Relaxed structures from a DFT study of Fe on Ge's site in GeSe (Pnma)

They can include metastable forms and reference structures, such as a clean host or a free molecule. Learned potentials proposed many of the starting structures, and made any amorphous part.

A periodic cell (FeGe23Se24, charge -1, net moment 1 μB), relaxed in HSE06 with forces of up to 0.12 eV/Å left:
48
Lattice="0 -3.7969 -9.0978 0 -11.3908 0 -10.9665 0 -4.5489" pbc="T T T"
Ge -9.785 -10.425 -13.046
Ge -9.785 -6.643 -13.03
Fe -10.36 -14.276 -12.603
Se -9.317 -8.528 -11.402
Se -9.493 -12.247 -11.329
Se -9.466 -4.834 -11.293
Ge -6.996 -12.307 -10.995
Ge -6.96 -4.662 -11.026
Ge -6.803 -8.494 -10.9
Se -7.124 -2.814 -9.286
Se -7.098 -10.416 -9.246
Se -7.062 -6.578 -9.234
Se -3.361 -12.409 -9.06
Se -3.635 -8.549 -9.047
Se -3.417 -4.727 -9.023
Ge -9.525 -6.615 -8.767
Ge -9.567 -10.408 -8.745
Ge -9.566 -2.855 -8.746
Ge -3.976 -10.517 -7.441
Ge -3.971 -6.63 -7.388
Ge -3.876 -2.853 -7.405
Se -9.35 -12.348 -7.085
Se -9.352 -8.509 -7.021
Se -9.301 -4.735 -7.039
Se -1.597 -10.409 -6.67
Se -1.601 -6.656 -6.6
Se -1.475 -2.889 -6.597
Ge -6.909 -4.724 -6.273
Ge -7.073 -12.15 -6.093
Ge -7.075 -8.699 -6.076
Ge -1.258 -12.303 -4.987
Ge -1.403 -8.544 -4.924
Ge -1.353 -4.859 -4.732
Se -7.326 -6.623 -4.6
Se -7.344 -2.818 -4.616
Se -3.769 -12.361 -4.53
Se -8.036 -10.46 -4.464
Se -3.894 -8.576 -4.494
Se -3.859 -4.725 -4.532
Ge -4.072 -10.49 -2.803
Ge -4.127 -6.645 -2.818
Ge -4.038 -2.842 -2.801
Se -1.561 -10.435 -2.397
Se -1.665 -6.653 -2.34
Se -1.56 -2.812 -2.276
Ge -1.213 -4.776 -0.707
Ge -0.972 -0.694 -0.602
Ge -0.897 -8.915 -0.505

A periodic cell (FeGe23Se24, charge -1, net moment 3 μB), relaxed in HSE06:
48
Lattice="0 -3.7969 -9.0978 0 -11.3908 0 -10.9665 0 -4.5489" pbc="T T T"
Ge -9.728 -10.409 -13.061
Ge -9.735 -6.628 -13.02
Fe -10.319 -14.229 -12.696
Se -9.464 -12.24 -11.36
Se -9.28 -8.525 -11.399
Se -9.422 -4.814 -11.322
Ge -6.973 -12.301 -10.977
Ge -6.935 -4.677 -10.992
Ge -6.779 -8.497 -10.867
Se -7.118 -2.803 -9.273
Se -7.093 -10.421 -9.214
Se -7.047 -6.587 -9.204
Se -3.44 -12.426 -9.049
Se -3.662 -8.576 -9.043
Se -3.553 -4.766 -9.04
Ge -9.52 -6.605 -8.755
Ge -9.56 -10.402 -8.701
Ge -9.566 -2.843 -8.724
Ge -4.014 -10.536 -7.425
Ge -4.013 -6.675 -7.377
Ge -3.998 -2.884 -7.399
Se -9.315 -12.352 -7.052
Se -9.31 -8.49 -7.01
Se -9.29 -4.724 -7.022
Se -1.613 -10.43 -6.685
Se -1.613 -6.656 -6.617
Se -1.588 -2.922 -6.605
Ge -6.89 -4.698 -6.26
Ge -6.966 -12.184 -6.169
Ge -6.961 -8.608 -6.177
Ge -1.297 -12.334 -5.015
Ge -1.391 -8.554 -4.942
Ge -1.379 -4.854 -4.783
Se -7.796 -10.422 -4.585
Se -7.274 -6.611 -4.61
Se -7.301 -2.796 -4.607
Se -3.803 -12.361 -4.51
Se -3.885 -8.568 -4.499
Se -3.874 -4.729 -4.467
Ge -4.119 -10.472 -2.819
Ge -4.116 -6.668 -2.784
Ge -4.078 -2.829 -2.769
Se -1.611 -10.454 -2.362
Se -1.642 -6.635 -2.327
Se -1.568 -2.803 -2.227
Ge -1.216 -4.793 -0.649
Ge -1.135 -0.812 -0.633
Ge -0.972 -8.832 -0.51

A periodic cell (FeGe23Se24, charge -2), relaxed in HSE06:
48
Lattice="0 -3.7969 -9.0978 0 -11.3908 0 -10.9665 0 -4.5489" pbc="T T T"
Ge -9.952 -10.385 -13.065
Ge -9.84 -6.621 -12.926
Fe -10.492 -14.371 -12.584
Se -9.639 -12.37 -11.416
Se -9.321 -8.539 -11.324
Se -9.45 -4.775 -11.241
Ge -7.118 -12.367 -11.1
Ge -6.949 -4.682 -11.019
Ge -6.822 -8.511 -10.895
Se -7.143 -10.495 -9.31
Se -7.138 -2.806 -9.312
Se -7.04 -6.585 -9.211
Se -3.204 -12.408 -9.06
Se -3.666 -8.543 -9.044
Se -3.328 -4.678 -9.02
Ge -9.521 -6.591 -8.852
Ge -9.599 -10.434 -8.76
Ge -9.578 -2.852 -8.765
Ge -3.963 -10.578 -7.481
Ge -3.919 -6.604 -7.389
Ge -3.866 -2.805 -7.414
Se -9.357 -12.369 -7.088
Se -9.353 -8.529 -7.091
Se -9.33 -4.733 -7.063
Se -1.601 -10.403 -6.655
Se -1.581 -6.651 -6.565
Se -1.493 -2.932 -6.543
Ge -6.96 -4.742 -6.25
Ge -7.115 -12.148 -6.056
Ge -7.134 -8.754 -6.052
Ge -1.252 -12.315 -4.97
Ge -1.428 -8.547 -4.906
Se -7.447 -6.658 -4.624
Ge -1.406 -4.867 -4.609
Se -3.922 -4.722 -4.566
Se -7.402 -2.833 -4.583
Se -3.765 -12.334 -4.505
Se -8.183 -10.492 -4.462
Se -3.912 -8.593 -4.478
Ge -4.172 -6.636 -2.834
Ge -4.038 -2.85 -2.809
Ge -3.98 -10.48 -2.736
Se -1.462 -10.376 -2.378
Se -1.734 -6.617 -2.395
Se -1.587 -2.794 -2.298
Ge -1.268 -4.758 -0.766
Ge -0.921 -0.383 -0.445
Ge -0.581 -8.884 -0.321

A periodic cell (FeGe23Se24, charge -2, net moment 2 μB), relaxed in HSE06:
48
Lattice="0 -3.7969 -9.0978 0 -11.3908 0 -10.9665 0 -4.5489" pbc="T T T"
Ge -9.781 -10.418 -13.041
Ge -9.789 -6.636 -13.02
Fe -10.419 -14.256 -12.636
Se -9.3 -8.528 -11.397
Se -9.505 -12.241 -11.331
Se -9.457 -4.827 -11.315
Ge -7.017 -12.309 -11.01
Ge -6.968 -4.684 -11.046
Ge -6.795 -8.496 -10.877
Se -7.128 -2.824 -9.31
Se -7.092 -10.425 -9.225
Se -7.046 -6.577 -9.225
Se -3.412 -12.421 -8.993
Se -3.658 -8.566 -9.042
Se -3.367 -4.714 -8.986
Ge -9.569 -10.414 -8.754
Ge -9.526 -6.623 -8.79
Ge -9.566 -2.845 -8.748
Ge -3.984 -10.513 -7.397
Ge -3.949 -6.635 -7.382
Ge -3.951 -2.883 -7.343
Se -9.317 -12.343 -7.095
Se -9.323 -8.506 -7.045
Se -9.316 -4.742 -7.043
Se -1.613 -10.433 -6.629
Se -1.605 -6.654 -6.57
Se -1.574 -2.877 -6.499
Ge -6.921 -4.712 -6.276
Ge -7.001 -8.637 -6.164
Ge -6.993 -12.167 -6.144
Ge -1.359 -12.318 -4.9
Ge -1.421 -8.547 -4.895
Ge -1.437 -4.814 -4.668
Se -7.876 -10.425 -4.566
Se -7.328 -6.617 -4.617
Se -7.347 -2.809 -4.62
Se -3.859 -12.349 -4.497
Se -3.924 -8.591 -4.491
Se -3.952 -4.773 -4.534
Ge -4.121 -10.48 -2.759
Ge -4.175 -6.68 -2.807
Ge -4.103 -2.884 -2.801
Se -1.616 -10.426 -2.379
Se -1.71 -6.68 -2.336
Se -1.65 -2.866 -2.337
Ge -1.255 -4.775 -0.748
Ge -0.941 -8.884 -0.459
Ge -0.92 -0.581 -0.486

A periodic cell (FeGe23Se24, charge -3, net moment 1 μB), relaxed in HSE06:
48
Lattice="0 -3.7969 -9.0978 0 -11.3908 0 -10.9665 0 -4.5489" pbc="T T T"
Ge -10.1 -10.392 -13.004
Ge -9.842 -6.632 -12.943
Fe -10.436 -14.364 -12.556
Se -9.583 -12.262 -11.349
Se -9.304 -8.478 -11.273
Se -9.403 -4.803 -11.24
Ge -7.075 -12.273 -11.107
Ge -6.908 -4.668 -11.002
Ge -6.804 -8.457 -10.872
Se -7.087 -10.433 -9.28
Se -7.121 -2.759 -9.336
Se -7.014 -6.551 -9.164
Se -3.17 -12.451 -9.083
Se -3.694 -8.59 -9.099
Se -3.247 -4.706 -9.043
Ge -9.525 -6.583 -8.908
Ge -9.572 -10.389 -8.842
Ge -9.566 -2.802 -8.801
Ge -3.932 -10.619 -7.52
Ge -3.915 -6.598 -7.457
Ge -3.838 -2.866 -7.439
Se -9.343 -12.302 -7.13
Se -9.376 -8.518 -7.11
Se -9.371 -4.684 -7.093
Se -1.589 -10.455 -6.643
Se -1.592 -6.708 -6.611
Se -1.492 -2.945 -6.522
Ge -7.01 -4.739 -6.276
Ge -7.091 -12.108 -6.079
Ge -7.143 -8.68 -6.089
Ge -1.293 -12.371 -4.909
Ge -1.429 -8.565 -4.908
Se -3.981 -4.816 -4.68
Se -3.818 -12.364 -4.561
Se -7.566 -6.621 -4.648
Ge -1.453 -4.88 -4.627
Se -7.405 -2.8 -4.619
Se -8.082 -10.449 -4.459
Se -3.92 -8.672 -4.506
Ge -4.207 -6.703 -2.908
Ge -4.132 -2.927 -2.939
Ge -3.935 -10.553 -2.712
Se -1.697 -2.905 -2.474
Se -1.448 -10.408 -2.438
Se -1.784 -6.688 -2.421
Ge -1.325 -4.786 -0.856
Ge -0.705 -0.487 -0.519
Ge -0.558 -8.956 -0.317

A periodic cell (FeGe23Se24, charge -3, net moment 3 μB), relaxed in HSE06:
48
Lattice="0 -3.7969 -9.0978 0 -11.3908 0 -10.9665 0 -4.5489" pbc="T T T"
Ge -9.82 -6.647 -13.064
Ge -9.86 -10.401 -13.03
Fe -10.341 -14.248 -12.631
Se -9.286 -8.514 -11.381
Se -9.444 -4.835 -11.358
Se -9.496 -12.232 -11.335
Ge -6.953 -4.687 -11.067
Ge -7 -12.289 -11.033
Ge -6.784 -8.497 -10.894
Se -7.124 -2.817 -9.338
Se -7.073 -10.42 -9.231
Se -7.034 -6.565 -9.248
Se -3.706 -8.599 -9.089
Se -3.348 -12.476 -9.005
Se -3.329 -4.67 -8.982
Ge -9.558 -10.402 -8.765
Ge -9.526 -6.606 -8.83
Ge -9.564 -2.815 -8.758
Ge -3.942 -10.568 -7.442
Ge -3.92 -6.622 -7.429
Ge -3.951 -2.872 -7.323
Se -9.288 -12.328 -7.093
Se -9.306 -8.49 -7.078
Se -9.33 -4.72 -7.058
Se -1.58 -10.466 -6.652
Se -1.599 -6.682 -6.624
Se -1.59 -2.912 -6.444
Ge -6.924 -4.712 -6.282
Ge -6.942 -12.167 -6.168
Ge -6.974 -8.598 -6.199
Ge -1.376 -12.359 -4.881
Ge -1.42 -8.55 -4.938
Se -7.795 -10.403 -4.598
Se -7.372 -6.612 -4.637
Se -4.04 -4.832 -4.649
Ge -1.509 -4.812 -4.573
Se -7.335 -2.799 -4.63
Se -3.878 -12.341 -4.528
Se -3.925 -8.641 -4.541
Ge -4.239 -6.712 -2.9
Ge -4.204 -2.94 -2.917
Ge -4.053 -10.496 -2.75
Se -1.767 -2.934 -2.463
Se -1.555 -10.442 -2.427
Se -1.802 -6.711 -2.404
Ge -1.343 -4.812 -0.84
Ge -0.84 -9.016 -0.423
Ge -0.835 -0.503 -0.438

A periodic cell (FeGe23Se24, charge -4), relaxed in HSE06:
48
Lattice="0 -3.7969 -9.0978 0 -11.3908 0 -10.9665 0 -4.5489" pbc="T T T"
Ge -10.122 -10.331 -12.997
Ge -9.874 -6.765 -13
Fe -10.435 -14.257 -12.528
Se -9.536 -12.249 -11.339
Se -9.451 -4.805 -11.333
Ge -7.035 -12.262 -11.081
Se -9.23 -8.485 -11.126
Ge -6.961 -4.656 -11.021
Ge -6.734 -8.458 -10.795
Se -7.145 -2.755 -9.329
Se -7.009 -10.459 -9.224
Se -3.093 -12.417 -9.074
Se -3.73 -8.593 -9.06
Se -6.992 -6.501 -9.146
Ge -9.513 -6.567 -8.971
Se -3.057 -4.737 -9.001
Ge -9.52 -10.359 -8.913
Ge -9.593 -2.797 -8.782
Ge -3.914 -10.637 -7.491
Ge -3.74 -2.88 -7.462
Ge -3.882 -6.557 -7.424
Se -9.4 -8.486 -7.156
Se -9.392 -12.27 -7.119
Se -9.4 -4.669 -7.068
Se -1.569 -10.44 -6.601
Se -1.573 -6.748 -6.568
Se -1.418 -2.887 -6.517
Ge -7.037 -4.722 -6.298
Ge -7.155 -12.076 -6.066
Ge -7.193 -8.675 -6.1
Ge -1.284 -12.337 -4.862
Ge -1.447 -8.59 -4.808
Se -7.603 -6.607 -4.671
Se -3.981 -4.771 -4.744
Ge -1.445 -4.872 -4.64
Se -7.444 -2.782 -4.629
Se -3.8 -12.332 -4.524
Se -8.154 -10.411 -4.457
Se -3.942 -8.687 -4.5
Ge -4.252 -6.672 -2.984
Ge -4.14 -2.918 -2.962
Ge -3.854 -10.541 -2.606
Se -1.726 -2.928 -2.48
Se -1.848 -6.694 -2.442
Se -1.407 -10.449 -2.317
Ge -1.389 -4.81 -0.869
Ge -0.351 -0.627 -0.278
Ge -0.452 -8.907 -0.231

A periodic cell (FeGe23Se24, charge -4, net moment 2 μB), relaxed in HSE06:
48
Lattice="0 -3.7969 -9.0978 0 -11.3908 0 -10.9665 0 -4.5489" pbc="T T T"
Ge -9.857 -10.384 -13.031
Ge -9.831 -6.622 -13.034
Fe -10.441 -14.28 -12.463
Se -9.444 -12.227 -11.358
Se -9.263 -8.499 -11.351
Se -9.348 -4.835 -11.315
Ge -6.936 -12.29 -11.045
Ge -6.843 -4.693 -11.016
Ge -6.759 -8.49 -10.863
Se -7.092 -2.802 -9.323
Se -7.032 -10.43 -9.222
Se -6.996 -6.571 -9.191
Se -3.741 -8.597 -9.063
Se -3.339 -12.467 -9.013
Se -3.355 -4.7 -8.999
Ge -9.528 -10.397 -8.782
Ge -9.5 -6.592 -8.849
Ge -9.555 -2.791 -8.777
Ge -3.977 -10.606 -7.443
Ge -3.984 -6.59 -7.433
Ge -3.986 -2.894 -7.387
Se -9.296 -12.313 -7.093
Se -9.259 -8.494 -7.083
Se -9.334 -4.702 -7.079
Se -1.604 -10.456 -6.628
Se -1.641 -6.675 -6.608
Se -1.582 -2.916 -6.433
Ge -6.928 -4.712 -6.304
Ge -6.937 -12.139 -6.159
Ge -6.933 -8.624 -6.182
Ge -1.379 -12.354 -4.863
Ge -1.431 -8.53 -4.922
Se -7.355 -2.793 -4.656
Se -7.768 -10.405 -4.562
Se -7.365 -6.612 -4.639
Se -4.043 -4.803 -4.645
Ge -1.509 -4.794 -4.578
Se -3.885 -12.331 -4.503
Se -3.927 -8.649 -4.483
Ge -4.256 -6.686 -2.888
Ge -4.208 -2.922 -2.907
Ge -3.991 -10.502 -2.662
Se -1.47 -10.402 -2.374
Se -1.84 -6.699 -2.368
Se -1.772 -2.922 -2.434
Ge -1.382 -4.804 -0.812
Ge -0.648 -0.443 -0.447
Ge -0.674 -8.994 -0.327

A periodic cell (FeGe23Se24, charge +1, net moment 5 μB), relaxed in DD-RSH-CAM:
48
Lattice="0 -3.7969 -9.0978 0 -11.3908 0 -10.9665 0 -4.5489" pbc="T T T"
Ge -9.744 -10.406 -13.028
Ge -9.773 -6.648 -13.02
Fe -10.145 -14.216 -12.668
Se -9.27 -8.519 -11.385
Se -9.377 -12.202 -11.317
Se -9.374 -4.844 -11.315
Ge -6.875 -4.664 -10.955
Ge -6.882 -12.255 -10.929
Ge -6.76 -8.466 -10.878
Ge -1.247 -8.568 -9.597
Se -7.119 -2.782 -9.254
Se -7.064 -10.364 -9.19
Se -7.01 -6.566 -9.193
Se -3.693 -12.403 -9.057
Se -3.634 -4.807 -9.082
Se -3.728 -8.598 -9.04
Ge -9.543 -10.387 -8.701
Ge -9.487 -6.608 -8.705
Ge -9.568 -2.829 -8.667
Ge -4.133 -10.511 -7.38
Ge -4.114 -6.696 -7.396
Ge -4.073 -2.934 -7.426
Se -9.299 -12.303 -7.032
Se -9.298 -8.49 -6.99
Se -9.261 -4.719 -7.007
Se -1.665 -10.454 -6.715
Se -1.649 -6.68 -6.73
Se -1.58 -2.866 -6.716
Ge -6.903 -12.222 -6.177
Ge -6.899 -8.569 -6.17
Ge -6.834 -4.698 -6.237
Ge -1.301 -12.316 -5.021
Ge -1.348 -8.564 -5.02
Ge -1.25 -4.806 -5.041
Se -7.667 -10.418 -4.583
Se -7.277 -6.596 -4.587
Se -7.312 -2.796 -4.603
Se -3.798 -12.421 -4.522
Se -3.835 -8.582 -4.504
Se -3.721 -4.794 -4.457
Ge -4.175 -10.518 -2.851
Ge -4.125 -6.71 -2.791
Ge -4.07 -2.899 -2.787
Se -1.689 -10.463 -2.329
Se -1.629 -6.685 -2.182
Se -1.566 -2.861 -2.202
Ge -1.261 -8.621 -0.616
Ge -1.201 -0.91 -0.639

A periodic cell (FeGe23Se24, net moment 4 μB), relaxed in DD-RSH-CAM:
48
Lattice="0 -3.7969 -9.0978 0 -11.3908 0 -10.9665 0 -4.5489" pbc="T T T"
Ge -9.651 -10.383 -13.089
Ge -9.675 -6.646 -13.076
Fe -10.078 -14.203 -12.684
Se -9.265 -8.512 -11.42
Se -9.385 -12.16 -11.346
Se -9.373 -4.855 -11.341
Ge -6.905 -12.268 -10.879
Ge -6.878 -4.688 -10.906
Ge -6.767 -8.477 -10.822
Ge -1.271 -8.572 -9.577
Se -7.155 -2.803 -9.213
Se -3.728 -12.406 -9.064
Se -7.103 -10.38 -9.144
Se -7.046 -6.584 -9.137
Se -3.658 -4.802 -9.083
Se -3.765 -8.592 -9.048
Ge -9.591 -10.385 -8.655
Ge -9.54 -6.617 -8.674
Ge -9.613 -2.834 -8.654
Ge -4.143 -10.51 -7.378
Ge -4.125 -6.691 -7.39
Ge -4.063 -2.931 -7.415
Se -9.318 -12.326 -6.998
Se -9.272 -4.719 -6.972
Se -9.321 -8.493 -6.934
Se -1.654 -6.686 -6.753
Se -1.668 -10.454 -6.738
Se -1.558 -2.871 -6.738
Ge -6.841 -4.684 -6.271
Ge -6.92 -12.202 -6.204
Ge -6.914 -8.559 -6.202
Ge -1.266 -12.316 -5.056
Ge -1.221 -4.821 -5.066
Ge -1.347 -8.565 -5.042
Se -7.635 -10.406 -4.591
Se -7.188 -6.589 -4.591
Se -7.224 -2.784 -4.604
Se -3.77 -12.414 -4.542
Se -3.839 -8.59 -4.518
Se -3.711 -4.789 -4.474
Ge -4.172 -10.523 -2.863
Ge -4.142 -6.705 -2.818
Ge -4.07 -2.894 -2.81
Se -1.683 -10.46 -2.317
Se -1.644 -6.681 -2.178
Se -1.569 -2.871 -2.19
Ge -1.285 -8.608 -0.602
Ge -1.214 -0.921 -0.627

A periodic cell (FeGe23Se24, charge -2, net moment 4 μB), relaxed in DD-RSH-CAM:
48
Lattice="0 -3.7969 -9.0978 0 -11.3908 0 -10.9665 0 -4.5489" pbc="T T T"
Ge -9.813 -6.619 -13.076
Fe -9.571 -14.21 -13.048
Se -9.329 -12.258 -11.423
Se -9.417 -8.517 -11.416
Se -9.447 -4.765 -11.396
Ge -6.89 -8.465 -10.864
Ge -6.87 -12.293 -10.808
Ge -6.979 -4.682 -10.782
Se -7.18 -10.367 -9.154
Se -3.639 -12.426 -9.132
Se -3.859 -8.589 -9.147
Se -7.24 -6.615 -9.117
Se -3.681 -4.743 -9.099
Se -7.356 -2.781 -9.118
Ge -9.691 -10.416 -8.733
Ge -9.745 -6.649 -8.609
Ge -9.852 -2.832 -8.537
Ge -4.207 -10.569 -7.573
Ge -4.196 -6.61 -7.513
Ge -4.237 -2.882 -7.518
Se -9.306 -12.246 -6.991
Se -9.336 -8.586 -6.976
Se -9.397 -4.744 -6.888
Se -1.814 -10.471 -6.736
Se -1.783 -6.687 -6.727
Se -1.808 -2.9 -6.688
Ge -6.871 -4.656 -6.278
Ge -6.239 -12.293 -5.958
Ge -6.144 -8.504 -5.899
Ge -1.483 -12.404 -5.094
Ge -1.499 -8.559 -5.077
Ge -1.537 -4.766 -4.839
Se -4.053 -4.836 -4.625
Se -7.248 -2.813 -4.558
Se -7.08 -10.401 -4.512
Se -7.166 -6.549 -4.546
Se -3.988 -12.375 -4.405
Se -3.988 -8.628 -4.335
Ge -9.665 -6.632 -4.019
Ge -4.253 -6.619 -2.754
Ge -4.245 -3.017 -2.829
Ge -4.2 -10.558 -2.479
Se -1.562 -10.489 -2.478
Se -1.791 -6.671 -2.366
Se -1.783 -2.924 -2.429
Ge -0.447 -8.914 -0.885
Ge -0.341 -0.532 -0.863
Ge -1.391 -4.768 -0.776

A periodic cell (FeGe23Se24, charge -3, net moment 3 μB), relaxed in DD-RSH-CAM:
48
Lattice="0 -3.7969 -9.0978 0 -11.3908 0 -10.9665 0 -4.5489" pbc="T T T"
Ge -9.768 -6.543 -13.084
Se -9.31 -12.284 -11.438
Se -9.44 -8.542 -11.386
Se -9.426 -4.77 -11.33
Ge -6.928 -8.481 -10.856
Ge -6.85 -12.311 -10.817
Ge -6.933 -4.703 -10.743
Se -7.187 -10.382 -9.155
Se -3.895 -8.571 -9.153
Se -3.699 -12.403 -9.103
Se -7.255 -6.646 -9.089
Se -3.88 -4.72 -9.141
Se -7.331 -2.782 -9.1
Ge -9.695 -10.431 -8.762
Ge -9.759 -6.675 -8.62
Ge -9.823 -2.821 -8.545
Ge -4.216 -10.534 -7.545
Ge -4.195 -6.595 -7.474
Ge -4.274 -2.866 -7.493
Se -9.271 -12.249 -6.966
Se -9.345 -8.613 -6.977
Se -9.413 -4.739 -6.903
Se -1.786 -6.664 -6.75
Se -1.818 -10.463 -6.731
Se -1.825 -2.908 -6.714
Ge -6.89 -4.643 -6.279
Ge -6.222 -12.257 -5.957
Ge -6.088 -8.469 -5.958
Ge -1.481 -12.413 -5.107
Ge -1.503 -8.531 -5.087
Ge -1.55 -4.756 -4.847
Se -4.074 -4.829 -4.656
Se -7.176 -6.545 -4.572
Se -7.236 -2.794 -4.55
Se -7.032 -10.378 -4.509
Se -3.976 -12.349 -4.403
Se -3.986 -8.615 -4.39
Ge -9.668 -6.649 -4.012
Fe -9.513 -10.483 -3.948
Ge -4.271 -6.621 -2.805
Ge -4.257 -2.998 -2.844
Se -1.558 -10.504 -2.489
Ge -4.098 -10.552 -2.401
Se -1.822 -6.684 -2.364
Se -1.807 -2.93 -2.432
Ge -0.4 -8.974 -0.87
Ge -1.43 -4.776 -0.781
Ge -0.259 -0.588 -0.839

A periodic cell (FeGe23Se24, charge -1, net moment 1 μB), relaxed in DD-RSH-CAM:
48
Lattice="0 -3.7969 -9.0978 0 -11.3908 0 -10.9665 0 -4.5489" pbc="T T T"
Ge -9.731 -10.405 -13.049
Ge -9.733 -6.642 -13.032
Fe -10.269 -14.222 -12.662
Se -9.273 -8.526 -11.389
Se -9.449 -12.221 -11.324
Se -9.386 -4.84 -11.311
Ge -6.892 -4.693 -10.961
Ge -6.942 -12.296 -10.944
Ge -6.759 -8.49 -10.844
Se -7.109 -2.813 -9.25
Se -7.087 -10.41 -9.186
Se -7.034 -6.593 -9.161
Se -3.524 -12.419 -9.071
Se -3.662 -8.572 -9.062
Se -3.497 -4.746 -9.037
Ge -9.575 -10.402 -8.698
Ge -9.529 -6.613 -8.732
Ge -9.574 -2.84 -8.711
Ge -4.034 -10.518 -7.429
Ge -4.002 -6.66 -7.391
Ge -3.991 -2.878 -7.404
Se -9.334 -12.339 -7.034
Se -9.336 -8.5 -6.987
Se -9.285 -4.72 -7.001
Se -1.618 -10.447 -6.701
Se -1.604 -6.656 -6.638
Se -1.552 -2.898 -6.617
Ge -6.865 -4.7 -6.265
Ge -6.974 -8.609 -6.157
Ge -6.977 -12.173 -6.144
Ge -1.311 -12.328 -4.989
Ge -1.392 -8.562 -4.968
Ge -1.366 -4.835 -4.788
Se -7.267 -6.605 -4.595
Se -7.279 -2.802 -4.601
Se -3.826 -12.388 -4.543
Se -7.809 -10.414 -4.537
Se -3.902 -8.585 -4.525
Se -3.878 -4.773 -4.517
Ge -4.147 -10.501 -2.835
Ge -4.158 -6.687 -2.819
Ge -4.093 -2.876 -2.806
Se -1.626 -10.45 -2.381
Se -1.66 -6.673 -2.321
Se -1.595 -2.84 -2.29
Ge -1.213 -4.775 -0.679
Ge -1.057 -8.752 -0.602
Ge -1.049 -0.747 -0.609

A periodic cell (FeGe23Se24, charge -1, net moment 3 μB), relaxed in DD-RSH-CAM:
48
Lattice="0 -3.7969 -9.0978 0 -11.3908 0 -10.9665 0 -4.5489" pbc="T T T"
Ge -9.713 -10.394 -13.057
Ge -9.717 -6.63 -13.031
Fe -10.243 -14.221 -12.725
Se -9.266 -8.516 -11.396
Se -9.422 -12.201 -11.333
Se -9.395 -4.823 -11.307
Ge -6.895 -4.69 -10.952
Ge -6.935 -12.277 -10.92
Ge -6.758 -8.483 -10.837
Se -7.09 -10.388 -9.164
Se -7.04 -6.587 -9.158
Se -7.125 -2.809 -9.241
Se -3.539 -12.434 -9.059
Se -3.68 -8.577 -9.064
Se -3.552 -4.758 -9.053
Ge -9.58 -10.398 -8.69
Ge -9.535 -6.612 -8.718
Ge -9.589 -2.83 -8.692
Ge -4.044 -10.523 -7.424
Ge -4.018 -6.671 -7.391
Ge -4.029 -2.897 -7.391
Se -9.325 -12.33 -7.018
Se -9.321 -8.502 -6.972
Se -9.284 -4.715 -7
Se -1.621 -10.458 -6.71
Se -1.61 -6.66 -6.646
Se -1.599 -2.921 -6.603
Ge -6.858 -4.697 -6.265
Ge -6.935 -12.19 -6.184
Ge -6.936 -8.577 -6.181
Ge -1.312 -12.338 -5.003
Ge -1.386 -8.569 -4.978
Ge -1.366 -4.844 -4.8
Se -7.689 -10.412 -4.572
Se -7.245 -6.595 -4.589
Se -7.266 -2.795 -4.606
Se -3.824 -12.379 -4.536
Se -3.894 -8.582 -4.527
Se -3.878 -4.789 -4.506
Ge -4.158 -10.495 -2.842
Ge -4.159 -6.697 -2.807
Ge -4.09 -2.879 -2.811
Se -1.637 -10.454 -2.381
Se -1.661 -6.674 -2.315
Se -1.591 -2.844 -2.279
Ge -1.224 -4.782 -0.661
Ge -1.078 -8.767 -0.583
Ge -1.114 -0.771 -0.62

A periodic cell (FeGe23Se24, charge -2), relaxed in DD-RSH-CAM:
48
Lattice="0 -3.7969 -9.0978 0 -11.3908 0 -10.9665 0 -4.5489" pbc="T T T"
Ge -9.962 -10.42 -12.98
Ge -9.813 -6.636 -12.992
Fe -10.372 -14.277 -12.518
Se -9.51 -12.27 -11.294
Se -9.328 -8.509 -11.335
Se -9.416 -4.831 -11.253
Ge -6.993 -12.304 -11.016
Ge -6.914 -4.676 -10.977
Ge -6.806 -8.486 -10.888
Se -7.1 -2.797 -9.266
Se -7.083 -10.426 -9.244
Se -7.044 -6.592 -9.178
Se -3.335 -12.428 -9.08
Se -3.665 -8.562 -9.079
Se -3.363 -4.676 -9.021
Ge -9.569 -10.411 -8.752
Ge -9.545 -6.61 -8.802
Ge -9.562 -2.829 -8.736
Ge -3.973 -10.55 -7.48
Ge -3.944 -6.599 -7.416
Ge -3.916 -2.829 -7.391
Se -9.34 -12.328 -7.054
Se -9.361 -8.523 -7.036
Se -9.328 -4.724 -7.031
Se -1.592 -10.435 -6.677
Se -1.601 -6.642 -6.601
Se -1.519 -2.899 -6.52
Ge -6.931 -4.742 -6.242
Ge -7.038 -12.139 -6.062
Ge -7.077 -8.669 -6.067
Ge -1.291 -12.329 -4.94
Ge -1.414 -8.531 -4.949
Se -7.449 -6.628 -4.593
Se -3.985 -4.763 -4.614
Ge -1.449 -4.842 -4.574
Se -7.344 -2.814 -4.584
Se -3.819 -12.338 -4.521
Se -8.007 -10.447 -4.452
Se -3.921 -8.618 -4.509
Ge -4.219 -6.659 -2.878
Ge -4.139 -2.888 -2.862
Ge -4.038 -10.493 -2.751
Se -1.486 -10.417 -2.396
Se -1.759 -6.662 -2.408
Se -1.671 -2.879 -2.419
Ge -1.271 -4.773 -0.803
Ge -0.801 -8.944 -0.464
Ge -0.871 -0.554 -0.528
